{"formula": "Ge7Sn", "sg": "R3m, No. 160", "case": "Ga-for-Sn substitution, 1 of 4 replaced", "xc": "DFT-PBEsol", "length of lattice vector a [Å]": 4.069, "unit-cell edge length c [Å]": 40.12, "⟨d⟩ from the doped site to its 4 NNs [Å]": 2.441, "relative change in volume per atom [%]": -1.629}
{"formula": "Ti2ZrSe4Te2", "sg": "C2/m", "xc": "rev-vdW-DF2", "N(E) within ~0.4 eV of EF [states/eV per atom]": 0.362}
{"formula": "HfO8Ti2Zr", "sg": "Pmm2, No. 25", "xc": "DFT-PBEsol", "length of lattice vector a [Å]": 3.874, "lattice constant b [Å]": 3.889, "unit-cell edge length c [Å]": 10.10}
{"formula": "rhombohedral Sb", "case": "neutral C in an interstitial position, relative to the pure elements, supercell of 32 atoms", "xc": "DFT-PBEsol", "remark": "doubtful: it includes the strain energy of another functional's geometry", "E_f [eV]": 3.48}
{"formula": "beta-Si3N4", "sg": "P63/m", "case": "Al substituting for Si, 1 in 12", "xc": "DFT (LDA)", "substitutional energy [eV]": 1.53}
{"formula": "BrC2IY2", "case": "P-for-Br substitution in a sheet, 1 of 4 replaced", "xc": "DFT-PBE", "length of lattice vector a [Å]": 3.892, "lattice constant b [Å]": 7.227, "thickness between the outermost atoms [Å]": 6.791, "⟨d⟩ from the doped site to its 3 NNs [Å]": 2.657, "per-atom area change ΔA/A0 [%]": 1.743}
{"formula": "SrPbTi2O6", "sg": "Fm-3m", "xc": "SevenNet-0 (machine-learned potential)", "cell volume per atom [Å³/atom]": 12.4}
{"formula": "NaNbSe2(11-20)", "sg": "P63/mmc, No. 194", "case": "8.8-Å-thick slab", "xc": "DFT-PBEsol", "average nearest-neighbour interatomic distance [Å]": 2.607, "separation of the film's two opposite outermost atomic planes [Å]": 7.696, "minimum nearest-neighbour distance [Å]": 2.425}
{"formula": "LiC", "sg": "Immm", "case": "neutral C interstitial, 32-atom cell, C-rich", "xc": "revPBE+D3(BJ)", "remark": "doubtful: it includes the strain energy of another functional's geometry", "E_f [eV]": 1.99}
{"formula": "rutile-type O2Si(110)", "case": "5.9-Å-thick slab", "xc": "DFT-r2SCAN", "valence band maximum below the vacuum level [eV]": 8.51, "experiment": "O2Si (amorphous): ionisation energy = 9.4 eV"}
{"formula": "CdO4Zn3", "sg": "Cm, No. 8", "case": "neutral Cd monovacancy (site 2 of 2), periodic cell with 32 atoms", "xc": "DFT-PBE", "remark": "doubtful: the moment doesn't fit the electron count, so bands are partly filled on this k-mesh", "calculated maximum bandgap in the neighbourhood of the Fermi energy [eV]": 0.544, "calculated HOMO-LUMO gap [eV]": 0.000, "experiment": "CdO4Zn3 (alloy, P63mc): band gap = 2.46 eV (film, near-band-edge luminescence)"}
{"formula": "CdK4P2", "sg": "R-3m, No. 166", "case": "neutral K monovacancy (10-fold site), periodic cell with 28 atoms", "xc": "DFT-r2SCAN", "average displacement of first-nearest-neighbor atoms away from the defect site [Å]": -0.116, "greatest distance moved by any host atom [Å]": 0.407}
{"formula": "Nb2Se6Ta", "sg": "C2/m, No. 12", "case": "2D sheet, 2 ML", "xc": "vdW-DF-cx", "N(E) within ~0.2 eV of EF [states/eV per atom]": 0.518}
{"formula": "AsIn3Sb2", "sg": "P3m1, No. 156", "case": "neutral Sb monovacancy (site 1 of 2), periodic cell with 24 atoms", "xc": "DFT-PBEsol", "remark": "doubtful", "N(E) within ~0.4 eV of EF [states/eV per atom]": 0.177}
{"formula": "GeO8SnTi2(010)", "sg": "Immm, No. 71", "case": "9.8-Å-thick slab", "xc": "DFT-r2SCAN", "surface energy σ [J/m^2]": 1.25}
{"formula": "SSeTe2Zn4", "sg": "P3m1, No. 156", "case": "neutral S antisite on the Te site (site 2 of 2), periodic cell with 32 atoms", "xc": "HSE06@PBE", "calculated maximum bandgap in the neighbourhood of the Fermi energy [eV]": 1.123, "calculated HOMO-LUMO gap [eV]": 1.123}
{"formula": "AsNbPTa(010)", "sg": "Imm2, No. 44", "case": "6.8-Å-thick slab", "xc": "DFT-r2SCAN", "E_vac − EF [eV]": 4.76}
{"formula": "As2Pd(001)", "sg": "Pa-3, No. 205", "case": "6.0-Å-thick slab", "xc": "DFT-r2SCAN", "remark": "doubtful: it includes the strain energy of another functional's geometry", "surface energy σ [J/m^2]": 0.84}
{"formula": "HfSSe", "sg": "C2/m, No. 12", "xc": "r²SCAN+D3(BJ)", "electron band mass [mₑ]": 0.60}
{"formula": "In2SSe", "sg": "Cm, No. 8", "case": "2D sheet, 1L", "xc": "PBE+D3(BJ)", "cleavage energy Ecl [J/m^2]": 0.30}
{"formula": "Co2Ni2GeSi3", "sg": "Pm", "xc": "DFT-PBEsol", "N(E) within ~0.4 eV of EF [states/eV per atom]": 0.362}
{"formula": "Sr2PbBaHF7", "sg": "Pm", "xc": "DFT-PBE", "remark": "doubtful", "reciprocal of the direction-averaged inverse hole effective mass [mₑ]": 8.048}
{"formula": "Cd3MgTe4(11-20)", "sg": "R3m, No. 160", "case": "9.2-Å-thick slab", "xc": "DFT (LDA)", "electron affinity χ [eV]": 3.79}
{"formula": "GeSiSn2", "sg": "R3m, No. 160", "case": "neutral Sn antisite on the Ge site, periodic cell with 28 atoms", "xc": "DFT-HSE06", "calculated maximum bandgap in the neighbourhood of the Fermi energy [eV]": 0.468, "calculated HOMO-LUMO gap [eV]": 0.468}
{"formula": "HfSe4Zr", "sg": "C2/m, No. 12", "case": "2D sheet, 2 ML", "xc": "r²SCAN+D3(BJ)", "reciprocal of the direction-averaged inverse hole effective mass [mₑ]": 0.200}
{"formula": "As2CdPb2(100)", "sg": "Cmc21, No. 36", "case": "4.5-Å-thick slab", "xc": "DFT-PBE", "valence band maximum below the vacuum level [eV]": 3.93}
{"formula": "NaLi2Bi3S6", "sg": "C2/m", "xc": "DFT-PBE", "bulk modulus B [GPa]": 41}
{"formula": "Al2GeSiY2(010)", "sg": "Amm2, No. 38", "case": "8.0-Å-thick slab", "xc": "DFT-PBEsol", "remark": "doubtful", "N(E) within ~0.2 eV of EF [states/eV per atom]": 0.493}
{"formula": "GaSe", "case": "Br-for-Se substitution in a sheet, 1 of 18 replaced", "xc": "DFT-PBEsol", "remark": "doubtful", "E_vac − EF [eV]": 3.87}
{"formula": "SeTeZr", "sg": "P3m1, No. 156", "case": "2D sheet, 1L", "xc": "PBE+D3(BJ)", "ΔHf [eV per atom]": -0.98}
{"formula": "O4SiSn(100)", "sg": "P-421m, No. 113", "case": "11.3-Å-thick slab", "xc": "DFT-PBEsol", "valence band maximum below the vacuum level [eV]": 7.46}
{"formula": "NiPtSi2", "sg": "Pmc21, No. 26", "case": "Cu-for-Ni substitution, 1 of 8 replaced", "xc": "DFT-r2SCAN", "N(E) within ~0.4 eV of EF [states/eV per atom]": 0.252}